Calculated properties

[r2SCAN meta-GGA] HfO8Ti2V (space group Cmmm, orthorhombic): largest spin moment on one atom = 0.963 μB
[HSE06 hybrid DFT] ilmenite-type MnNiO3 (space group R-3): largest spin moment on one atom = 2.601 μB; vs experiment: ordered moment 2.2 μB (for Mn, neutron diffraction)
[DFT-LDA] Br2MnO2Ti (space group Pmm2, orthorhombic): largest spin moment on one atom = 3.893 μB
[vdW-DF2] F4FeKNa (space group I4mm, tetragonal), under 12 GPa: largest spin moment on one atom = 3.454 μB
[PBE+U] Li2MnRhF7 (space group Ima2): largest spin moment on one atom = 4.640 μB
[DFT (PBE)] C4Cr5Sr2 (space group C2/m, monoclinic): largest spin moment on one atom = 2.310 μB
[r2SCAN meta-GGA] potassium manganese trifluoride (space group Imma, orthorhombic): largest spin moment on one atom = 4.590 μB; vs experiment: KMnF3 (Pnma): ordered moment 4.8 μB (for Mn, 10 K, neutron powder diffraction)
[PBE+U] Li2MnNiO4 (space group Imma): largest spin moment on one atom = 3.110 μB
[LAK] AuNi2 (space group I4/mmm, tetragonal), AFM, alternating (110) planes: largest spin moment on one atom = 0.602 μB
[PBE+U] AgMnO8Si3 (space group Pc, monoclinic): largest spin moment on one atom = 3.910 μB
[PW91] K2NiO2 (space group I4/mmm, tetragonal): largest spin moment on one atom = 1.263 μB
[DFT-LDA] CuIn2GeO6 (space group P-6m2): largest spin moment on one atom = 0.592 μB
[DFT (PBEsol)] CoFeO2 (space group P2/m, monoclinic), ε_biax = -1.5% in the (100) plane: largest spin moment on one atom = 3.410 μB, energy relative to the unstrained cell = 3.754 meV/atom, mean in-plane stress, positive in tension = -4.269 GPa
[DFT (PBE)] Co4Fe2AlGe (space group P4/nmm): largest spin moment on one atom = 2.857 μB
[DFT-LDA] CrO3Ti (space group R3c, rhombohedral): largest spin moment on one atom = 2.105 μB
[r2SCAN meta-GGA] Ni2SeO4 (space group P4122): largest spin moment on one atom = 1.610 μB
[r2SCAN meta-GGA] Ag2F7NiSc (space group Imma, orthorhombic): largest spin moment on one atom = 1.760 μB
[r2SCAN meta-GGA] Mn3Co4AgO12 (space group Im-3): largest spin moment on one atom = 3.750 μB
[PBE+U] BaCrO2 (space group P4/mmm, tetragonal), ε_biax = -2% in the (001) plane: largest spin moment on one atom = 3.392 μB
[DFT (PBE)] rutile-type ferrous fluoride, uniaxial [100] strain of +2%: largest spin moment on one atom = 3.604 μB, energy relative to the unstrained cell = 0.608 meV/atom, uniaxial stress, positive in tension = 0.917 GPa; vs experiment: unstrained FeF2 (P42/mnm): ordered moment 4 μB (for Fe, 23 K)
[r2SCAN meta-GGA] FeNO4 (space group Cmcm, orthorhombic): largest spin moment on one atom = 4.110 μB
[HSE06 hybrid DFT] CdO6Pr2Ti (space group Fm-3m, cubic): largest spin moment on one atom = 1.982 μB
[DFT (PBEsol)] FeNiO2 (space group C2/m), -1% uniaxial strain along [010]: largest spin moment on one atom = 3.296 μB, energy relative to the unstrained cell = 0.265 meV/atom, uniaxial stress, positive in tension = -1.285 GPa
[r2SCAN meta-GGA] BiO6Sc2Ti (space group R32, rhombohedral): largest spin moment on one atom = 0.422 μB
[r2SCAN meta-GGA] InMnNb2O8 (space group C2/c): largest spin moment on one atom = 3.730 μB
[rVV10] NaLi2CuMoSe4 (space group P-42m) (remark: not the ground state): largest spin moment on one atom = 1.406 μB
[r2SCAN meta-GGA] Ca2NiO6W (space group I4/m, tetragonal): largest spin moment on one atom = 1.672 μB; vs experiment: Ca2NiO6W (P21/c): ordered moment 1.94 μB (for Ni, at 10 K, by neutron diffraction, on a powder)
[r2SCAN meta-GGA] GeMn3O5 (space group P-421m, tetragonal): largest spin moment on one atom = 4.530 μB
[r2SCAN meta-GGA] CaF7V (space group P21/m, monoclinic): largest spin moment on one atom = 0.000 μB
[PBE+U] O16SrV6 (space group Amm2, orthorhombic): largest spin moment on one atom = 0.000 μB
[DFT-LDA] rutile cobalt difluoride, ε_biax = +0.8% in the (001) plane: largest spin moment on one atom = 2.646 μB; vs experiment: unstrained CoF2 (rutile, P42/mnm): ordered moment 2.57 μB (powder, for Co, neutron diffraction)
[DFT (PBEsol)] cobalt(II) chromite (space group F-43m, cubic): largest spin moment on one atom = 2.671 μB